When In4PN2Sb in P-4m2 is calculated with DFT-LDA (remark: without LO-TO splitting), the highest-frequency Γ mode without LO–TO splitting is 459 1/cm.
We ran PET-OMat-S (machine-learned potential) on KAu2PSe4 in I222 (at a pressure of 1.5 GPa) (remark: without LO-TO splitting) and found that its highest-frequency Γ mode without LO–TO splitting is 398 1/cm.
When GeSbTe3 in P21/m (at a pressure of 1 GPa) is calculated with r2SCAN+rVV10 (remark: without LO-TO splitting), the highest-frequency Γ mode without LO–TO splitting is 191 1/cm.
We ran PET-MAD-S 1.6 (machine-learned potential) on B4AlSb3As2 in Imm2 (uniaxial strain ∥ [001]: +2.25%) (remark: without LO-TO splitting) and found that its highest-frequency Γ mode without LO–TO splitting is 625 1/cm.
When Co2NiGe2 in R3m (uniaxial strain ∥ [11-20]: +0.8%) is calculated with r2SCAN meta-GGA (remark: without LO-TO splitting), the highest-frequency Γ mode without LO–TO splitting is 279 1/cm.
When PbO2 in Pnnm (at 1.5 GPa) is calculated with DFT-LDA (remark: doubtful: the cell may not be fully relaxed; without LO-TO splitting), the highest-frequency Γ mode without LO–TO splitting is 651 1/cm. Experimentally, PbO2 (P42/mnm) at ambient pressure has a highest zone-centre phonon of 653 cm⁻¹ (Raman).
When In3AlSb3As in Cm (uniaxial strain ∥ [100]: -1.5%) is calculated with DFT (PBEsol) (remark: without LO-TO splitting), the highest-frequency Γ mode without LO–TO splitting is 322 1/cm.
We ran r2SCAN meta-GGA on Sc2AlN3 in Immm (at a pressure of 2.5 GPa) (remark: without LO-TO splitting) and found that its highest-frequency Γ mode without LO–TO splitting is 647 1/cm.
We ran DFT-LDA on open-framework Si (Si24) in Cmcm (uniaxial strain ∥ [010]: +1.6%) (remark: without LO-TO splitting) and found that its highest-frequency Γ mode without LO–TO splitting is 522 1/cm. In experiments on unstrained Si (Fd-3m), the highest zone-centre phonon is 520 cm⁻¹ (Raman scattering).
When Na2MgH4 in I4/mmm is calculated with PET-OMat-S+D3(BJ) (machine-learned potential) (remark: without LO-TO splitting), the highest-frequency Γ mode without LO–TO splitting is 1576 1/cm.
When Ba4Hf3O10 in I4/mmm is calculated with r2SCAN meta-GGA (remark: without LO-TO splitting), the highest-frequency Γ mode without LO–TO splitting is 709 1/cm.
When VRh3 in Pm-3m is calculated with PET-MAD-S 1.6 (machine-learned potential) (remark: without LO-TO splitting), the highest-frequency Γ mode without LO–TO splitting is 236 1/cm.
We ran DFT (PBEsol) on 1T-PdSe2 in P-3m1 (+2.25% shear strain between [0001] and [1-100]) (remark: without LO-TO splitting) and found that its highest-frequency Γ mode without LO–TO splitting is 226 1/cm. As measured, unstrained PdSe2 (orthorhombic puckered pentagonal layered, Pbca) has a highest zone-centre phonon of 271.5 cm⁻¹ (300 K, Raman).
When AlAsO4 in F-43m is calculated with DFT (PBEsol) (remark: without LO-TO splitting), the highest-frequency Γ mode without LO–TO splitting is 1075 1/cm.
When Ti2GaSn in I-4m2 is calculated with HSE06 hybrid DFT (remark: without LO-TO splitting), the highest-frequency Γ mode without LO–TO splitting is 305 1/cm.
We ran PET-MAD-S 1.6 (machine-learned potential) on Zn2Ge2P3Sb in C2 (uniaxial strain ∥ [010]: -1.2%) (remark: without LO-TO splitting) and found that its highest-frequency Γ mode without LO–TO splitting is 359 1/cm.